{"compound": "Tl₃GeF₇", "space_group": "P4/mbm, tetragonal", "system": "(001) in-plane biaxial strain of +1.6%", "method": "r²SCAN", "calculated direct band gap [eV]": 3.954}
{"compound": "LuYO₃", "space_group": "P3m1, trigonal", "method": "r²SCAN", "calculated direct band gap [eV]": 5.276}
{"compound": "Al₄P₂BiSb", "space_group": "Pmm2, orthorhombic", "system": "under uniaxial strain of -1.2% in the [010] direction", "method": "PBE0", "calculated direct band gap [eV]": 1.610}
{"compound": "ideal β-cristobalite germanium(IV) oxide", "space_group": "Fd-3m, cubic", "experiment": "GeO2 (rutile, P42/mnm): band gap = 4.68 eV (10 K, optical absorption)", "method": "PW91", "calculated direct band gap [eV]": 3.094}
{"compound": "Mg₄STe₃", "space_group": "P-4m2, tetragonal", "system": "(001) in-plane biaxial strain of +1.5%", "method": "WC", "calculated direct band gap [eV]": 2.014}
{"compound": "Ga₃P₂As", "space_group": "P3m1, trigonal", "system": "under uniaxial strain of +2.25% in the [0001] direction", "method": "HSE06@PBE", "calculated direct band gap [eV]": 2.097}
{"compound": "GeBi4Te7", "space_group": "P-3m1", "system": "-1% uniaxial strain along [0001]", "experiment": "unstrained GeBi4Te7 (P-3m1): band gap = 0.21 eV (powder, temperature dependence of resistivity in the intrinsic region)", "method": "LDA", "calculated direct band gap [eV]": 0.374}
{"compound": "wurtzite carborundum", "system": "hexagonal wurtzite as starting point", "experiment": "SiC (3C, F-43m): smallest direct gap = 6.0 eV (298 K)", "method": "PBEsol", "calculated direct band gap [eV]": 3.844}
{"compound": "CaMgRb₂F₆", "space_group": "Fm-3m, cubic", "system": "under uniaxial strain of +0.5% in the [001] direction", "method": "HSE06@PBE", "calculated direct band gap [eV]": 8.896}
{"compound": "GeSi₃O₈", "space_group": "C2, monoclinic", "system": "(100) in-plane biaxial strain of -2.4%", "method": "LDA", "calculated direct band gap [eV]": 4.666}
{"compound": "NaLi3H4", "space_group": "Pmmm", "method": "HSE06@PBE", "calculated direct band gap [eV]": 4.530}
{"compound": "TiSiO₄ (titanium orthosilicate)", "space_group": "F-43m, cubic", "method": "PBE0", "calculated direct band gap [eV]": 6.667}
{"compound": "Ga2BiSb3Te9", "system": "sheet", "method": "HSE06", "remark": "doubtful: the step to a band edge, which was taken from another method's bands, may not hold here", "calculated direct band gap [eV]": 0.659}
{"compound": "BiInSe₂Te", "system": "free-standing 2D crystal", "method": "HSE06", "calculated direct band gap [eV]": 0.734}
{"compound": "Ga5P2As3", "space_group": "R3m", "system": "-4.5% biaxial strain in the (0001) plane, other dimensions held", "experiment": "unstrained GaAs0.6P0.4 (alloy, F-43m): band gap = 1.91 eV (300 K)", "method": "PBEsol", "calculated direct band gap [eV]": 1.204}
{"compound": "SnBiInTe₄", "system": "free-standing 2D crystal", "method": "HSE06@PBE", "calculated direct band gap [eV]": 1.014}